DFT results

SnK₈Si₃O₁₂ [Pm]
functional: r2SCAN
remark: doubtful
conduction-band effective mass: 0.52 m_0

Zn₂Mg₂BaSi₃ [P4̄m2], neutral Zn vacancy (V(Zn)), 32-atom cell, from the pure elements
functional: AM05
remark: doubtful: it includes the strain energy of another functional's geometry
defect formation energy: 1.06 eV

L12 Ni₃Mn [Pm3̄m], neutral N interstitial (Nᵢ), 32-atom cell
functional: PBE
maximum host-atom displacement: 0.068 Å

NbPS (0 0 1) surface [Immm], 11.9 Å film
functional: PET-OMat-S (machine-learned potential)
surface energy σ: 1.37 J/m^2

TaC (112̄0) surface [P6₃mc], 8.6 Å film
functional: LDA
remark: doubtful: it includes the strain energy of another functional's geometry
surface energy σ: 2.55 J/m^2
measured: TaC (phase not stated): mean surface energy = 1.29 J/m² (1373 K)

MoHf₂SiC₄ [P3m1]
functional: PBE
density of states within about 0.4 eV of the Fermi energy: 0.523 states/eV per atom

ordered Zr₀.₅Ti₀.₅Si₂ (0 1 0) surface [Amm2], 7.2 Å film
functional: PBEsol
surface energy σ: 2.14 J/m^2

Rh2O3(II)-type Al₂O₃
functional: PBE
average volume per atom: 8.6 Å³ per atom
measured: Al2O3 (R-3c): volume = 8.50 Å³/atom (diffraction)

AlGaAsSb [R3m]
functional: PBEsol
bulk modulus B0: 58 GPa

PbBaN₂C₂S₂Cl₂ [Pm]
functional: HSE06
remark: doubtful: it includes the strain energy of another functional's geometry
energy relative to the composition-weighted average of BaNCSCl and PbNCSCl in their P21/m forms: 9.853 meV atom⁻¹

Ag₄KCs₃O₄ [Imm2]
functional: LDA
conduction-band effective mass: 0.43 m_0

Al₄Ni₃ (1 1 0) surface [C2/m], 7.2 Å film
functional: PBEsol
surface energy σ: 1.69 J/m^2

FePt2Hg [P4/mmm], (110) surface, 8.1 Å film
functional: r2SCAN
net magnetic moment μ: 0.96 μ_B/atom

Ag (1 1 1) surface, 12.0 Å film
functional: SCC-DFTB (tight binding)
surface energy σ: 1.08 J/m^2
measured: Ag (Fm-3m): mean surface energy = 1.12 J/m² (polycrystal)

WTa (1 0 0) surface [C2/m], 16.0 Å film
functional: PBEsol
surface energy σ: 3.74 J/m^2

As₂Se₃, neutral As vacancy (V(As)) (3-fold site) in a sheet, 30-atom cell, Se-rich
functional: MACE-MPA-0 (machine-learned potential)
defect formation energy: 0.41 eV